DFT results

1. hexagonal CuSe, +2% uniaxial strain along [0001]: GGA-PBEsol DOS near E_F (about ±0.4 eV) 0.324 states/eV per atom, elastic strain energy 2.979 meV atom⁻¹, σ (uniaxial, tension positive) 2.480 GPa
2. Ti2SiGe (P2/m): PET-OMAD-S (machine-learned potential) (remark: without LO-TO splitting) highest Γ-point phonon frequency 358 cm⁻¹
3. low quartz (SiO2): PBE0@PBE computed energy gap 8.44 eV [experiment: band gap 9.0 eV (quartz, approximate)]
4. NiAs-type CrSb (P63/mmc): GGA-PBE volume 21.2 A^3/atom [experiment: volume 19.88 Å³/atom (diffraction)]
5. MgCd2SSe2 (Imm2): GGA-PBE length of lattice vector a 4.260 Å, b-axis length 12.80 Å, lattice constant c 6.003 Å, ρ_calc 4.456 g/cm³, nearest-neighbor distance averaged over all atoms 2.553 Å, shortest center-to-vertex distance in the Se coordination polyhedron 2.595 Å
6. CdBi4Te7 (P-3m1): rev-vdW-DF2 (remark: doubtful: the gap is so narrow that the bands may be inverted) m_e* 0.09 m_0
7. PtSe2, isolated sheet: HSE computed energy gap 1.99 eV
8. ZrGe5N8 (R-3m): GLLB-SC computed energy gap 1.84 eV
9. Co2FeTl (Fm-3m): GGA-PBE (remark: doubtful: it includes the strain energy of another functional's geometry) ΔH_f 0.38 eV per atom
10. K4InTaCl12 (R-3m): PET-MAD-S 1.6 (machine-learned potential) (remark: without LO-TO splitting) highest Γ-point phonon frequency 373 cm⁻¹
11. TiN (P63/mmc): GGA-PBEsol (remark: doubtful) average band velocity magnitude at E_F 3.861 10⁵ m/s
12. Tl2KVF6 (Fm-3m): GGA-PBEsol DOS near E_F (about ±0.2 eV) 0.743 states/eV per atom, spin polarization near the Fermi level 100 %, highest spin magnetic moment among all atomic sites 1.793 μ_B
13. VPt2S3Se3 (P3m1): MACE-MPA-0 (machine-learned potential) (remark: doubtful: it includes the strain energy of another functional's geometry) ΔH_f -0.42 eV per atom
14. CdMn2SiO6 (P-3m1): optB88-vdW (remark: not the ground state) computed energy gap 0.00 eV
15. Mn2ZrSnO6 (R3): GGA-PBE volume 12.2 A^3/atom
16. Pb3BrI5 (P3m1): rVV10 m_e* 0.40 m_0